Simulation summary

GGA-PBEsol predicts that B2NP (P-4m2, tetragonal) (uniaxial [001] strain of +4.5%) has an elastic constant C33 of 492.7 GPa, an elastic constant C44 of 222.8 GPa, an energy relative to the unstrained cell of 24.39 meV/atom, a uniaxial stress, positive in tension of 20.47 GPa, a Poisson's ratio (Hill average) of 0.130 and a longitudinal speed of sound in a polycrystal of 12.36 km/s.
GGA-PBEsol predicts that Be (P63/mmc) (at 4.5 GPa) has an elastic constant C33 of 414.6 GPa, an elastic constant C44 of 174.8 GPa, a Poisson's ratio (Hill average) of 0.068, a longitudinal speed of sound in a polycrystal of 13.58 km/s, a transverse speed of sound in a polycrystal of 9.245 km/s and an elastic Debye temperature of 1527 K. As measured, Be (P63/mmc) at ambient pressure has a C44 of 162.5 GPa (single crystal, 298 K, adiabatic), a Poisson's ratio of 0.08, a longitudinal speed of sound of 12890 m/s (293 K), a transverse speed of sound of 8880 m/s (293 K) and a Debye temperature of 1390 K (0 K, calorimetric, low-temperature limit). As measured, Be (hcp, P63/mmc) at ambient pressure has a C33 of 336.4 GPa (single crystal).
GGA-PBEsol predicts that GaAlN2 (gallium aluminum nitride) (R-3m, rhombohedral) (uniaxial [0001] strain of +1.6%) has an elastic constant C33 of 574.0 GPa, an elastic constant C44 of 133.5 GPa, an energy relative to the unstrained cell of 3.935 meV/atom, a uniaxial stress, positive in tension of 9.034 GPa, a Poisson's ratio (Hill average) of 0.208 and a longitudinal speed of sound in a polycrystal of 8.953 km/s.
DFT-LDA gives ScInAlN3 (scandium indium aluminum nitride) (P3m1, trigonal) an elastic constant C33 of 463.0 GPa, an elastic constant C44 of 119.8 GPa, a Poisson's ratio (Hill average) of 0.252, a longitudinal speed of sound in a polycrystal of 8.208 km/s, a transverse speed of sound in a polycrystal of 4.730 km/s and an elastic Debye temperature of 716.5 K.
GGA-PBEsol gives Ti2NbC2N (I4mm, tetragonal) an elastic constant C33 of 618.3 GPa, an elastic constant C44 of 182.3 GPa, a Drude plasma energy (mean over directions) of 6.029 eV, a Drude plasma energy (in the basal plane) of 6.123 eV, a Drude plasma energy (along c) of 5.836 eV and a resistivity times mean free path, ρλ (mean over directions) of 8.675 10⁻¹⁶ Ω m².
GGA-PBEsol gives ScInN2 (P4/mmm) an elastic constant C33 of 309.9 GPa, an elastic constant C44 of 130.1 GPa, a Poisson's ratio (Hill average) of 0.242, a longitudinal speed of sound in a polycrystal of 7.368 km/s, a transverse speed of sound in a polycrystal of 4.296 km/s and an elastic Debye temperature of 621.8 K.
r2SCAN meta-GGA predicts that VTaNb2C4 (vanadium tantalum niobium carbide) (I-4m2, tetragonal) has an elastic constant C33 of 670.8 GPa, an elastic constant C44 of 185.8 GPa, a Poisson's ratio (Hill average) of 0.222, a longitudinal speed of sound in a polycrystal of 8.186 km/s, a transverse speed of sound in a polycrystal of 4.894 km/s and an elastic Debye temperature of 731.2 K.
PBE+D3(BJ) gives 1T-tin(IV) sulfide ((0001) biaxial strain, ε = +1.6%) an elastic constant C33 of 27.82 GPa, an elastic constant C44 of 12.36 GPa, an energy relative to the unstrained cell of 4.762 meV/atom, a mean in-plane stress, positive in tension of 2.225 GPa and a Poisson's ratio (Hill average) of 0.224. When unstrained SnS2 (2H (also labelled 1T), trigonal berndtite, P-3m1) is measured, the C33 is 39 GPa (single crystal, 295 K, rho*v_L^2 from time-domain Brillouin scattering velocity).
GGA-PBEsol predicts that Sc4C3 (scandium carbide) (R-3m, rhombohedral) has an elastic constant C33 of 184.5 GPa, an elastic constant C44 of 54.12 GPa, a Poisson's ratio (Hill average) of 0.348, a longitudinal speed of sound in a polycrystal of 7.376 km/s, a transverse speed of sound in a polycrystal of 3.559 km/s and an elastic Debye temperature of 476.1 K.
GGA-PBEsol gives BeZn2Se3 (beryllium zinc selenide) (I-4m2, tetragonal) an elastic constant C33 of 102.3 GPa, an elastic constant C44 of 44.88 GPa, a Poisson's ratio (Hill average) of 0.289, a longitudinal speed of sound in a polycrystal of 4.756 km/s, a transverse speed of sound in a polycrystal of 2.592 km/s and an elastic Debye temperature of 314.5 K.
GGA-PBEsol gives AlB2-type ZrB2 (P6/mmm) an elastic constant C33 of 453.7 GPa, an elastic constant C44 of 266.2 GPa, a Poisson's ratio (Hill average) of 0.134, a longitudinal speed of sound in a polycrystal of 9.632 km/s, a transverse speed of sound in a polycrystal of 6.262 km/s and an elastic Debye temperature of 946.1 K. Experiment gives it a C33 of 436 GPa (single crystal, 300 K, rectangular parallelepiped resonance), a C44 of 247.5 GPa (single crystal, 300 K), a Poisson's ratio of 0.144 (AlB2 type) and a Debye temperature of 585 K.
GGA-PBEsol predicts that the Ti-Fe compound Ti2Fe (I4/mcm, tetragonal) has an elastic constant C33 of 270.2 GPa, an elastic constant C44 of 23.11 GPa and a Poisson's ratio (Hill average) of 0.430.
GGA-PBEsol predicts that the Ag-Mo compound AgMo3 (P4/mmm, tetragonal) has an elastic constant C33 of 244.6 GPa, an elastic constant C44 of 102.2 GPa, a Drude plasma energy (mean over directions) of 5.026 eV, a Drude plasma energy (in the basal plane) of 5.596 eV, a Drude plasma energy (along c) of 3.628 eV and a resistivity times mean free path, ρλ (mean over directions) of 8.515 10⁻¹⁶ Ω m².
r2SCAN meta-GGA gives the W-Nb compound W5Nb3 (R32, rhombohedral) an elastic constant C33 of 317.1 GPa, an elastic constant C44 of 116.4 GPa, a Poisson's ratio (Hill average) of 0.369, a longitudinal speed of sound in a polycrystal of 4.910 km/s, a transverse speed of sound in a polycrystal of 2.238 km/s and an elastic Debye temperature of 292.8 K.
GGA-PBEsol gives TiMoN (I41md) an elastic constant C33 of 160.9 GPa, an elastic constant C44 of 90.78 GPa, a Drude plasma energy (mean over directions) of 3.175 eV, a Drude plasma energy (in the basal plane) of 3.534 eV, a Drude plasma energy (along c) of 2.296 eV and a resistivity times mean free path, ρλ (mean over directions) of 12.51 10⁻¹⁶ Ω m².
r2SCAN meta-GGA predicts that the Ti-Nb-Al compound Ti2NbAl5 (P4/mmm, tetragonal) has an elastic constant C33 of 228.6 GPa, an elastic constant C44 of 106.7 GPa, a Poisson's ratio (Hill average) of 0.220, a longitudinal speed of sound in a polycrystal of 7.533 km/s, a transverse speed of sound in a polycrystal of 4.514 km/s and an elastic Debye temperature of 590.9 K.